Calculations on hexagonal ordered In1.5Al0.5O3 [P-6m2] with DFT (PBEsol) yield a volume per atom of 12.2 Å³ per atom.
Calculations on B19 WIr (+0.75% biaxial strain in the (100) plane) with HSE06 hybrid DFT (remark: without LO-TO splitting) yield a top zone-centre optical mode of 182 cm^-1.
Calculations on HfPtSe3Te [P3m1] with vdW-DF2 yield a volume per atom of 28.4 Å³ per atom.
With r2SCAN meta-GGA, we obtain for monoclinic LaPbO2Cl [P21/m] a formation energy of -2.59 eV atom⁻¹.
With vdW-DF-cx, we obtain for MgZnO2 [P3m1] (+4.5% uniaxial strain along [0001], other dimensions held) a strain energy per atom of 11.70 meV/atom and a σ (uniaxial, tension positive) of 7.019 GPa.
With r2SCAN meta-GGA, we obtain for AlB2-type ScB2 a ρ(300 K) of 8.7 micro-ohm cm. When it is measured, the resistivity is 15 μΩ cm (295 K).
Calculations on trigonal RbCu3O2 [P-3m1] with TASK yield a calculated smallest valence-to-conduction band gap at the same k-point of 2.244 eV.
With DFT (PBEsol), we obtain for orthorhombic GaAlNP [Pmn21] a lowest zone-centre optic mode frequency (negative when imaginary) of 87.95 cm^-1.
Calculations on ScRhZn2Cd2 [Imm2] with mBEEF yield a formation energy of -0.28 eV atom⁻¹.
Calculations on Cd2GeSiAs4 [I-42m] with DFT-LDA yield a density of states N(E) averaged over approximately EF ± 0.2 eV of 0.170 states/eV per atom.
With WC, we obtain for cubic TiCu2Zn [F-43m] a volume per atom of 12.9 Å³ per atom.
Calculations on orthorhombic V2Al3Zn3 [C222] with HSE06 hybrid DFT (remark: doubtful) yield a compression modulus of 106 GPa.